DFT results

With DFT (r2SCAN), we obtain for As on the Se site (As_Se) in Ga2SeTe2 in Cc, #9 (substitution level 1/6) a cell parameter a of 12.44 Å, a b lattice parameter of 7.115 Å, a unit-cell parameter c of 7.947 Å, a mean dopant-site bond length (CN = 2) of 2.412 Å and a ΔV/V (per-atom volumes) of -0.143 %.

Calculations on a (11-20) slab of BaHfAs2 in P6_3/mmc, #194 (8.0 Å thick) with hybrid DFT (HSE06) yield a calculated E_gap of 0.7 eV.

With hybrid DFT (HSE06), we obtain for a neutral vacant Sn site (Va_Sn) (site 4 of 4) in Sn4Ge11Si in P3m1, #156 (periodic cell with 48 atoms) (remark: doubtful: a label or description may not fit the structure that was computed) a density of states N(E) averaged over approximately EF ± 0.4 eV of 0.124 states/eV per atom.

Calculations on a (10-11) slab of Pt3Ag2 in R-3m, #166 (9.6 Å thick) with DFT (PBEsol) yield an electron work function of 5.2 eV.

Calculations on the (11-20) surface of HfN in P63/mmc (6.3 Å film) with DFT (PBEsol) yield a density of states N(E) averaged over approximately EF ± 0.2 eV of 0.309 states/eV per atom.

Calculations on a (110) slab of Ti4AlSb in C2/m, #12 (10.2 Å thick) with DFT (r2SCAN) yield an electron work function of 3.0 eV.

Calculations on a neutral Ge vacancy (site 2 of 2) in LaGe2NbO8 in I-4 (60-atom cell, from the pure elements) with PET-OMat-S (machine-learned potential) yield an E_f of 7.6 eV.

Calculations on P on the C site (P_C) (site 1 of 3) in TiHfCN in P4mm, #99 (substitution level 1/12) with SevenNet-l3i5 (machine-learned potential) yield a substitutional energy of 1.4 eV.

Calculations on a (110) slab of Mg3RhCu2 in P4/mmm, #123 (4.4 Å thick) with HISS yield a density of states N(E) averaged over approximately EF ± 0.2 eV of 0.443 states/eV per atom.

With hybrid DFT (HSE06), we obtain for Rb4Cd4O2Se3S in P1 an E_mix (ref. Rb2Cd2OSe2 and Rb2Cd2OS2, both C2/m) of 1.395 meV/atom.

With SevenNet-l3i5 (machine-learned potential), we obtain for neutral P on the Cu site (P_Cu) in LiYbCu2P2 in P-3m1, #164 (24-atom cell, chemical potentials of the pure elements) an E_f of 1.0 eV.

With DFT (r2SCAN), we obtain for Pb on the Sb site (Pb_Sb) in CdSb2 in I4_122, #98 (substitution level 1/16) a substitutional energy of 0.9 eV.

Calculations on a neutral vacant Bi site (Va_Bi) in RbGaBiH in P3m1, #156 (36-atom cell, chemical potentials of the pure elements) with DFT (LDA) (remark: doubtful: it includes the strain energy of another functional's geometry) yield an E_f of 2.6 eV.

Calculations on a (0001) slab of Mg3Hf3Zr in P6_3/m, #176 (9.9 Å thick) with DFT (r2SCAN) yield an electron work function of 4.1 eV.

With PET-MAD-S 1.6 (machine-learned potential), we obtain for a (100) slab of BaAgGaGe2 in I-4m2, #119 (6.9 Å thick) a surface energy of 0.7 J m⁻².

With DFT (r2SCAN), we obtain for a (111) slab of Pd2P in Fm-3m, #225 (9.8 Å thick) a surface energy of 0.8 J m⁻².

Calculations on Rb2KP in Cmcm, #63 with MACE-MPA-0 (machine-learned potential) yield a V/N of 39 A^3/atom.

With OFR2, we obtain for SnPt7Al4 in Cm (far pair) (remark: doubtful: it includes the strain energy of another functional's geometry) a pair interaction energy (negative = attractive) of 0.990 eV.

Calculations on Mn2TiSe4 in Cm, #8 with hybrid DFT (HSE06) yield a total magnetic moment per atom of 1.4 μ_B/atom.

With r²SCAN+SOC, we obtain for neutral Si on the Ta site (Si_Ta) in ZrTiTa2Si8 in Amm2, #38 (36-atom cell, chemical potentials of the pure elements) (remark: doubtful: it includes the strain energy of another functional's geometry) an E_f of 3.1 eV.

Calculations on a (100) slab of TaB2 in I4_1/amd, #141 (4.8 Å thick) with DFT (r2SCAN) yield an electron work function of 5.3 eV. Measurements on TaB2 (P6/mmm) find a work function of 4.06 eV (extrapolated to 0 K from linear high-temperature dependence).

With DFT (LDA), we obtain for Al3GaSb2As2 in Cmm2 an orientationally averaged effective hole mass (harmonic average) of 0.154 m_e, an E_mix (ref. Al3GaSb4 and Al3GaAs4, both P-43m) of 30.66 meV/atom, a GH of 37.29 GPa, a Young's modulus (Voigt–Reuss–Hill average) of 93.67 GPa, an ω_max(Γ) of the simulation cell of 363.6 1/cm and a Voigt-Reuss-Hill Poisson ratio ν_VRH of 0.256.

Calculations on a neutral vacant Ba site (Va_Ba) (18-fold site) in Ba3Ga5 in P6_3/mmc, #194 (periodic cell with 32 atoms) with r²SCAN+SOC yield a density of states N(E) averaged over approximately EF ± 0.4 eV of 0.393 states/eV per atom.

With hybrid DFT (HSE06), we obtain for a neutral vacant C site (Va_C) in β-RbCO2 (32-atom cell, chemical potentials of the pure elements) an E_f of 3.4 eV.

With DFT (r2SCAN), we obtain for a neutral Cd self-interstitial (Cd_i) in CdO in P6_3mc, #186 (periodic cell with 32 atoms) a maximum change in position of a host atom of 1.196 Å.

Calculations on Sc6TeS4 in C2/m, #12 with DFT (PBEsol) (remark: doubtful: the cell and its end members may not have kept one structure) yield an E_mix (ref. Sc6S5 and Sc6Te5, both C2/m) of 25.67 meV/atom.

With hybrid DFT (HSE06), we obtain for Ba2PbF6 in Immm, #71 a V/N of 19 A^3/atom.

With SevenNet-0 (machine-learned potential), we obtain for MoB in Pnma, #62 an E_f of -0.6 eV/atom. Experiment gives MoB (I41/amd) a formation enthalpy of -104 kJ/mol, or -0.538 eV per atom (at 298 K).

Calculations on the (110) surface of Zr5MoRh4 in P4/mmm (9.3 Å film) with DFT (PBEsol) (remark: doubtful) yield a density of states N(E) averaged over approximately EF ± 0.2 eV of 0.823 states/eV per atom.

With hybrid DFT (HSE06), we obtain for a (100) slab of Mn3Ga2Al2 in C2/m, #12 (12.1 Å thick) a calculated E_gap of 0.0 eV.

Calculations on Hf4CoP in P4/mcc, #124 with DFT (r2SCAN) yield a density of states N(E) averaged over approximately EF ± 0.4 eV of 0.834 states/eV per atom.

With hybrid DFT (HSE06), we obtain for the (111) surface of Ni6Zn2N in Fm-3m (16.6 Å film) (remark: doubtful: it includes the strain energy of another functional's geometry) a surface energy of 1.8 J m⁻².